Within WC, rhombohedral Ti3V2N5 in R-3m (15 GPa) (remark: doubtful) is found to have an average DOS within approximately ±0.2 eV of the Fermi level of 0.478 states/eV per atom. Within GGA-PBE, monoclinic ordered Mg0.25Zn0.75Te in Pm is found to have a me* of 0.10 m_0. Within MACE-MPA-0 (machine-learned potential), monoclinic SnGeSiO6 in P2 is found to have a frequency of the lowest Γ-point optical mode (negative values denote imaginary frequencies) of -97.50 1/cm. Within PBE+D3(BJ), rhombohedral LiInPCl in R3m is found to have a computed bandgap energy of 1.02 eV. Within DFT-LDA, hexagonal CdAl2SnO6 in P-6m2 is found to have an average volume per atom of 11.8 A^3/atom. Within GGA-PBEsol, rhombohedral LaAgO2 in R-3m (+1% [0001] uniaxial strain) is found to have a mean ε_trans of -0.326 %. Within AM05, monoclinic ordered Ga0.25Al0.75P in Cm (in the GaAl3As4 lattice) is found to have a computed lowest direct band-gap energy E_dir of 1.640 eV. Within MACE-MPA-0 (machine-learned potential), SrSnNb2O6 in P4/mmm is found to have a B0 of 184 GPa. Within SevenNet-0 (machine-learned potential), InGa2AlSb4 in R3m is found to have an E_form of -0.14 eV per atom. tetragonal RbCuAlN2 in P-4m2 (biaxial ε∥ = -1%, (001) plane) was studied in AM05, where its magnetic moment equals 0.12 μB per atom. trigonal ordered Mg0.5Zn0.5S0.75Se0.25 in P3m1 (biaxial ε∥ = +1.6%, (0001) plane) was studied in GGA-PBEsol, where its energy relative to the unstrained structure equals 3.693 meV/atom and its ⟨σ∥⟩ (tension positive) equals 1.768 GPa. LuScZr2O7 in Imma was studied in MACE-MPA-0 (machine-learned potential), where its polycrystalline shear modulus in the Voigt-Reuss-Hill approximation equals 80.19 GPa and its Young's modulus (Voigt–Reuss–Hill average) equals 206.8 GPa. Within PET-OMat-S (machine-learned potential), orthorhombic ZnSiO3 in Ibam (-0.75% [100] uniaxial strain) is found to have an average volume per atom of 14.4 A^3/atom. Measurements on unstrained ZnSiO3 (C2/c) find a volume of 11.05 Å³/atom (diffraction). monoclinic MgHfO3 in C2/m was studied in GGA-PBE, where its computed bandgap energy equals 3.79 eV. orthorhombic La2TiO5 (biaxial ε∥ = -1%, (010) plane) was studied in r2SCAN0, where its computed bandgap energy equals 6.28 eV. Within PET-OMat-S (machine-learned potential), orthorhombic CuPtNiAl3 in Amm2 is found to have an average volume per atom of 13.4 A^3/atom. Within GGA-PBEsol, monoclinic Ni5In4Sn in Cm (in the Cu5In4Sn lattice) is found to have an average DOS within approximately ±0.2 eV of the Fermi level of 0.737 states/eV per atom. tetragonal Ca3BiNbO7 in I4mm (in the Ca3BiVO7 lattice) was studied in GGA-PBE, where its average nearest-neighbor distance equals 2.084 Å and its mean distance between the niobium site and the 6 closest atoms equals 2.015 Å. tetragonal Fe9Pt2Co in P4/mmm was studied in r²SCAN, where its average DOS within approximately ±0.4 eV of the Fermi level equals 0.552 states/eV per atom, its spin polarisation in the vicinity of the Fermi level equals -53.29 % and its largest local spin magnetic moment μ_spin equals 3.051 μ_B. Within GGA-PBE, shandite-type Rh3Pb2Se2 is found to have an average volume per atom of 21.1 A^3/atom. Within SevenNet-0 (machine-learned potential), W3MoGeSi7 in I4mm is found to have a frequency of the lowest Γ-point optical mode (negative values denote imaginary frequencies) of 65.82 1/cm. Within PBE0, rhombohedral PbSnS2 in R-3m is found to have a computed bandgap energy of 0.93 eV. When PbSnS2 (Pnma) is measured, the optical gap is 1.05 eV. rhombohedral InAlS3 in R3c (under +3% shear between [11-20] and [0001]) was studied in GGA-PBE, where its energy relative to the unstrained structure equals 1.712 meV/atom and its τ equals 0.914 GPa. Within PET-OMat-S (machine-learned potential), ZrNbN2 in P-6m2 (+2.4% uniaxial strain along [11-20]) is found to have an energy relative to the unstrained structure of 7.976 meV/atom and an applied uniaxial stress (σ > 0 for tension) of 9.447 GPa.